First-principles data

Compound	Space group	Theory	Theoretical band gap E_g [eV]	experiment
15R-SiC	R3m	DFT-LDA	1.9	band gap = 3.0 eV (15R, indirect)
Li3TaO4	Pmn21	BLYP	5.2	Li3TaO4 (alloy, Fm-3m): band gap = 4.65 eV